Simulation summary

AgAuTcI6 (R3) by r²SCAN+rVV10 -> atomic volume 33 Å^3/atom
scandium titanium nickel silicide (Sc4TiNi2Si) (No. 46) by PBE -> atomic volume 18 Å^3/atom
intermetallic NaAuIn2 (No. 63) by r2SCAN -> atomic volume 23 Å^3/atom
K2CaBeF6 (Fm-3m) by r²SCAN+rVV10 -> atomic volume 13 Å^3/atom
YbAl2Ge2 (P-3m1) by r2SCAN -> atomic volume 21 Å^3/atom [experiment: volume = 21.38 Å³/atom (293 K, diffraction)]
cesium barium aluminum silicide (CsBaAl2Si2) (No. 164) by r2SCAN -> atomic volume 30 Å^3/atom
intermetallic Sr3PtCd5 (No. 5) by r2SCAN -> atomic volume 27 Å^3/atom
magnesium lead silicide (Mg6Pb2Si) (No. 71) by r2SCAN -> atomic volume 25 Å^3/atom